Simulation summary

PBEsol run on AlHf (No. 123) finished: formation enthalpy = -0.36 eV atom⁻¹; vs measured: AlHf (Cmcm): formation enthalpy = -79.79 kJ/mol (direct synthesis calorimetry)
PET-OMat-S (machine-learned potential) run on In3Ag5Au4 (No. 156) finished: formation enthalpy = -0.11 eV atom⁻¹
r2SCAN run on rock salt yttrium monotelluride finished: formation enthalpy = -1.53 eV atom⁻¹
LDA run on BiNaLi2 (No. 225) finished: formation enthalpy = -0.57 eV atom⁻¹